Computed values

With LDA (VWN), we obtain for SrGa4 [I4/mmm] a DOS within ~0.2 eV of E_F of 0.271 states/eV per atom.

Calculations on beta-Sn3N4 [P63/m] (+0.75% uniaxial strain along [0001]) with SevenNet-l3i5+D3(BJ) (machine-learned potential) yield a mean atomic volume of 17.1 Å^3/atom.

With r2SCAN meta-GGA, we obtain for Fe₂Rh₃In [#164] a net magnetic moment μ of 1.47 μB per atom.

Calculations on Cu₃VSe₂S₂ [#35] with HSE06 hybrid DFT yield a calculated band gap E_g of 1.89 eV.

With GGA-PBEsol, we obtain for Sr4RhTaO8 [C2/m] (remark: doubtful: the gap is so narrow that the bands may be crossed or inverted) a calculated min. direct gap of 0.793 eV.

With GGA-PBEsol, we obtain for InBSb2 [P-4m2] (+1% biaxial strain in the (100) plane) a cell parameter along the c axis of 6.235 Å, a mass per unit volume of 5.975 g cm⁻³, a nearest-neighbor distance averaged over all atoms of 2.470 Å, a shortest In nearest-neighbour distance of 2.768 Å, a longest In–X distance (X = first-shell neighbor) of 2.770 Å and a strain perpendicular to the (100) plane of -1.038 %.

Calculations on Cu₂InGaO₄ [#12] (-1% uniaxial strain parallel to [001]) with r2SCAN meta-GGA yield a calculated min. direct gap of 1.021 eV.

Calculations on TaWN₂ [#187] with GGA-PBEsol yield a DOS within ~0.2 eV of E_F of 0.398 states/eV per atom and a mean Fermi velocity ⟨v_F⟩ of 5.828 10⁵ m/s.

In experiments on unstrained NiSi (Pnma), the band gap is 0 eV (a metal, no gap). With GGA-PBE, we obtain for NiSi [#59] (-1.2% uniaxial strain parallel to [010]) a calculated band gap E_g of 0.00 eV.

With GGA-PBE, we obtain for NaAuCl₂ [#38] (remark: doubtful: it includes the strain energy of another functional's geometry) an enthalpy of formation of -0.79 eV/atom.

With WC, we obtain for an atomically thin sheet of SnGeS₂Se₂ an E_vac − E_CBM of 5.58 eV.

Calculations on CrFeO₃ [#161] (+2% biaxial (0001) strain at constant perpendicular cell length) with GGA-PBE yield a nearest-neighbor distance averaged over all atoms of 1.976 Å, a shortest Fe nearest-neighbour distance of 1.975 Å and a longest Fe–X distance (X = first-shell neighbor) of 2.183 Å.

Calculations on HgMg₂S₂Se [#156] with DFT-LDA (remark: doubtful; without LO-TO splitting) yield a highest phonon wavenumber at q = 0 (without LO–TO splitting) of 364 cm^-1.

Measurements on GeS (Pnma) find a volume of 20.54 Å³/atom (diffraction). With rev-vdW-DF2, we obtain for GeS [#160] a mean atomic volume of 20.4 Å^3/atom.

With GGA-PBEsol, we obtain for TaNbC₂ [#187] a mean atomic volume of 11.3 Å^3/atom.

With GGA-PBEsol, we obtain for BeZnSeTe [P3m1] an enthalpy of formation of -0.44 eV/atom.